Zn3SSe2 (Cmc21), -4.5% isotropic strain within the (100) plane by r2SCAN -> V/N 21 Å³ per atom
α-PbO2-type SnO2 (Pbcn), -1.5% uniaxial strain along [100] by PBEsol -> V/N 12 Å³ per atom; vs lab value: unstrained SnO2 (P42/mnm): volume 11.92 Å³/atom (diffraction)
Sn5Ge3O8 (Cm) by LDA -> V/N 15 Å³ per atom
AlB3Sb4 (Pmm2) by r²SCAN+D3(BJ) -> V/N 25 Å³ per atom
AlB2-type HfB2 (P6/mmm) by r2SCAN -> V/N 10 Å³ per atom; vs lab value: volume 9.90 Å³/atom (diffraction)
RuIn3 (P42/mnm), under uniaxial strain of -3% in the [110] direction by PBE -> V/N 23 Å³ per atom
MoSeO6 (Pmn21) by rev-vdW-DF2 -> V/N 14 Å³ per atom
GeSi6C (Pm), under uniaxial strain of +2.4% in the [010] direction by PBEsol -> V/N 18 Å³ per atom
Al3GaN4 (Pm-3m), pressurized to 8 GPa by PET-OMat-S (machine-learned potential) -> V/N 8 Å³ per atom
Zn3S2Se (P3m1) by PW91 -> V/N 21 Å³ per atom
HfZr2N3 (P-3m1) by PET-OMat-S (machine-learned potential) -> V/N 12 Å³ per atom
CdSnGe2O7 (C2), -2.4% isotropic strain within the (001) plane by r²SCAN+rVV10 -> V/N 13 Å³ per atom